Computed values

Cd2MgS2Te in I-4m2, #119; r2SCAN meta-GGA (remark: doubtful); orientationally averaged effective hole mass (harmonic average): 0.568 m_e
MgCd2Hg2Te5 in R3m, #160, +2% biaxial strain parallel to (0001); r2SCAN meta-GGA; unit-cell edge length a: 4.728 angstrom; c-axis lattice parameter: 55.63 angstrom; density ρ: 5.959 g/cm^3; average nearest-neighbour interatomic distance: 2.842 angstrom; shortest Te–neighbor distance in the first coordination shell: 2.807 angstrom; longest Te–X distance (X = first-shell neighbor): 2.874 angstrom
MgHfAu4Zn2 in P4/mmm, #123; GAM; volume: 18 Å3/atom
Mg6AgSn in P4/mmm, #123, in the Mg6InSn lattice; HSE03; density of states within about 0.2 eV of the Fermi energy: 0.390 states/eV per atom
In2GaAsBi2 in Imm2, #44; PET-MAD-S 1.6 (machine-learned potential); B0: 41 GPa
W2Cu in P-3m1, #164; r2SCAN meta-GGA; density of states within about 0.2 eV of the Fermi energy: 0.648 states/eV per atom; average Fermi velocity: 4.355 10⁵ m/s; isotropically averaged Drude plasma energy: 5.361 eV; intraband plasma frequency ωp (E ∥ ab): 4.850 eV; unscreened plasma frequency along c: 6.260 eV; product of resistivity and electron mean free path, averaged over directions: 9.670 10⁻¹⁶ Ω m²
Sr3ZnGa3Si2 in P-62m; r2SCAN meta-GGA; volume: 23 Å3/atom
Nb2Zn in I4/mmm, #139; PET-OMat-S (machine-learned potential) (remark: without LO-TO splitting); ω_max(Γ): 197 cm-1
Y2AsTe in R3m, #160; r2SCAN meta-GGA; volume: 27 Å3/atom
cubic CdSe in F-43m, #216, -1.5% biaxial strain parallel to (111); r2SCAN meta-GGA; volume: 28 Å3/atom [lab value: unstrained CdSe (P63mc): volume 28.05 Å³/atom (diffraction)]
Mg2Cd3Se3Te2 in R3m, #160, -1.2% [0001] uniaxial strain; r2SCAN meta-GGA; volume: 30 Å3/atom
Sn5GeSi3C in Cm, #8, -4.5% biaxial (001) strain at constant perpendicular cell length; DFT (PBEsol); density of states within about 0.2 eV of the Fermi energy: 0.070 states/eV per atom; energy relative to the unstrained structure: 52.86 meV atom⁻¹; avg. in-plane stress (+ = tension): -8.403 GPa